Simulation summary

DFT-HSE06 predicts that hafnium silicate (I4₁/amd, tetragonal) has a calculated min. direct gap of 7.63 eV.
DFT-HSE06 gives Nd₃O₃Sb (C2/m, monoclinic) (remark: 4f levels left out) a calculated min. direct gap of 1.46 eV and a calculated SOC-corrected band gap of 1.12 eV.
DFT-HSE06 predicts that BaTeS3 (Pnma) has a calculated min. direct gap of 2.91 eV.
DFT-HSE06 predicts that KS₂Sb (C2/c, monoclinic) has a calculated min. direct gap of 2.25 eV and a calculated SOC-corrected band gap of 2.13 eV. In experiments on it, the band gap is 1.67 eV (polycrystal, 300 K, database entry flagged as not calculated).
DFT-HSE06 gives Li2Fe3F8 (C2/m) a calculated min. direct gap of 3.83 eV, a density ρ of 3.52 g/cm3 and a ΔE vs. competing phases of 72 meV/atom.
DFT-HSE06 gives Ag₂CdSSe₃Sn (Cm, monoclinic) a calculated min. direct gap of 0.82 eV.
DFT-HSE06 predicts that magnesium orthogermanate (P-3m1, trigonal) has a calculated min. direct gap of 5.43 eV. In the lab, Mg2GeO4 (spinel, Fd-3m) shows an optical gap of 5.1 eV (film, spectroscopic ellipsometry).
HSEsol predicts that CuCdAlTe3 (C2221) has a calculated min. direct gap of 1.92 eV, a calculated SOC-corrected band gap of 1.68 eV, a density ρ of 5.59 g/cm3 and a ΔE vs. competing phases of 13 meV/atom.